Simulation summary

Calculations on MgO₃Zn₂ [No. 156] with HSE06 yield a calculated electronic band gap of 3.00 eV. When MgO3Zn2 (alloy, P63mc) is measured, the band gap is 3.99 eV (film, optical transmission). Calculations on 1T-rhodium ditelluride with PBEsol yield a volume of 23.2 A^3/atom. Experimentally, RhTe2 (Pa-3) has a volume of 22.27 Å³/atom (diffraction). Calculations on Sb substituting for Se (site 2 of 5) in Se5S [P1] (10% Sb) with rev-vdW-DF2 yield a b of 6.475 Å, a c lattice constant of 6.528 Å, an average nearest-neighbor distance at the 2-coordinate dopant site of 2.712 Å and a relative change in mean atomic volume of 0.870 %. With LDA, we obtain for the (100) surface plane of MnNaP [No. 129] (3.8 Å film) a net spin moment of 0.92 μB/atom.